MACE-MPA-0 (machine-learned potential) gives InB3N4 (Pmm2) (remark: doubtful: it includes the strain energy of another functional's geometry) a ΔH_f of -0.17 eV/atom.

EAM (force field) predicts that hcp Ni (P63/mmc) has a cell volume per atom of 10.9 Å³/atom. Measurements on Ni (Fm-3m) find a volume of 10.94 Å³/atom (293 K, diffraction).

MACE-MPA-0 (machine-learned potential) predicts that Ce3TiO8 (P4/mmm) has a ΔH_f of -3.36 eV/atom.

PET-OMat-S (machine-learned potential) gives Mo3Ru3Co (R3m) ((0001) in-plane biaxial strain of -1.5%) a cell volume per atom of 14.0 Å³/atom.

r2SCAN+rVV10 gives H2NiO2 (P-3m1) (relaxed from C2/m) an incompressibility of 78 GPa. As measured, it has a bulk modulus of 88 GPa.

MACE-MPA-0 (machine-learned potential) predicts that Pt2Ni2GeSi3 (Pm) ((100) in-plane biaxial strain of -2%) has a cell volume per atom of 13.8 Å³/atom.

PBE predicts that SnGe2SiO8 (Pmmm) ((001) in-plane biaxial strain of -0.75%) has a cell volume per atom of 9.9 Å³/atom.

HSE06@PBE predicts that h-BN ([1-100] axis strained by -2.4%, remaining dimensions unchanged) has a calculated E_g (direct) of 4.906 eV. When BN (hexagonal (h-BN), P63/mmc) is measured, the smallest direct gap is 6.4 eV (film, 300 K, photocurrent spectroscopy).

PET-MAD-S 1.6 (machine-learned potential) gives ordered W0.75Mo0.25O3 (I4mm) (at 3 GPa) a cell volume per atom of 13.6 Å³/atom.

r2SCAN gives NbO2 (I41/a) (-2.4% uniaxial strain along [001]) a calculated energy band gap of 0.36 eV. When NbO2 (distorted rutile, body-centred tetragonal, I41/a) is measured, the band gap is 0.85 eV (film, optical absorption).

r2SCAN predicts that AlN ((0001) in-plane biaxial strain of +3%) has an ε_s of 8.8. In the lab, unstrained AlN (2H, P63mc) shows a static permittivity of 8.5.

r2SCAN gives LaLuO3 (P3m1) (+2% uniaxial strain along [0001]) an energy relative to the unstrained structure of 1.786 meV/atom and a tension-positive uniaxial stress of 2.284 GPa.

r2SCAN+rVV10 predicts that SnS2 (Ibam) has a calculated E_g (direct) of 2.412 eV. In the lab, SnS2 (CdI2 type (C6), P-3m1) shows a smallest direct gap of 2.88 eV (direct transition, optical absorption).

PBEsol gives Mg2ZnO3 (P-6m2) a cell volume per atom of 11.2 Å³/atom.

PBE predicts that Zn2SnSiO6 (R3) has an effective mass of electrons of 0.24 mₑ.

revPBE gives rock-salt LaP (remark: doubtful) a density of states N(E) averaged over approximately E_F ± 0.2 eV of 0.080 states/eV per atom.

LDA predicts that GeSiN2O (Cc) (remark: doubtful) has a directionally averaged hole effective mass (harmonic mean) of 4.744 mₑ.

r2SCAN predicts that Pd2NiB3 (Cmcm) ([010] axis strained by +3%, remaining dimensions unchanged) has a density of states N(E) averaged over approximately E_F ± 0.4 eV of 0.299 states/eV per atom.

PBE gives HfTaCSn (Pmm2) a ΔH_f of 0.58 eV/atom.

LDA gives AgGaS2 (Pmn21) a density of states N(E) averaged over approximately E_F ± 0.4 eV of 0.064 states/eV per atom.

PBE0@PBE predicts that InGa2AlO6 (R3) has a calculated energy band gap of 4.66 eV.

LDA (VWN) gives Sc2Ge2S5 (P-3m1) a directionally averaged hole effective mass (harmonic mean) of 0.605 mₑ.

LDA predicts that Mn3Cd3O8 (C2/m) has a maximum spin magnetic moment on a single atom of 3.839 μB.

PET-OMat-S (machine-learned potential) predicts that ordered Ga0.2Sc0.8N (I4/m) has a softest optical mode frequency at q = 0 (negative if unstable) of 60.50 cm^-1.

PBE+U gives Cu2CoSnS4 (Fmm2) a net magnetization of 0.00 Bohr magnetons per atom.

PBEsol gives Pt3NiGeSi3 (Pm) (+3% uniaxial strain along [001]) a density of states N(E) averaged over approximately E_F ± 0.2 eV of 0.307 states/eV per atom, an energy relative to the unstrained structure of 6.993 meV/atom and a tension-positive uniaxial stress of 5.043 GPa.

PBEsol gives NiAs-type SnCu (P63/mmc) (+1.5% uniaxial strain along [0001]) a density of states N(E) averaged over approximately E_F ± 0.2 eV of 0.319 states/eV per atom, a mean Fermi velocity ⟨v_F⟩ of 11.31 10⁵ m/s and a tension-positive uniaxial stress of 1.902 GPa.

PBEsol gives ZrN (P63/mmc) (under uniaxial strain of +1% in the [0001] direction) a mean ε_trans of -0.198 %.

PET-MAD-S 1.6 (machine-learned potential) gives YAlO3 (R-3c) (at 2 GPa) a cell volume per atom of 10.0 Å³/atom. Experimentally, YAlO3 (P63/mmc) at ambient pressure has a volume of 12.34 Å³/atom (diffraction).

GW (G0W0 from PBE) gives AlSb (F-43m) (+1% biaxial strain in the (001) plane) a calculated E_g (direct) of 2.004 eV. Experimentally, unstrained AlSb (zincblende, F-43m) has a smallest direct gap of 2.22 eV.

PET-MAD-S 1.6 (machine-learned potential) predicts that ZnN4H8Br2 (C2/m) (remark: without LO-TO splitting) has a highest phonon wavenumber at q = 0 (without LO–TO splitting) of 3377 cm^-1.

HSE03 gives KNaZn2F6 (Fm-3m) (at 12 GPa) a calculated energy band gap of 5.73 eV.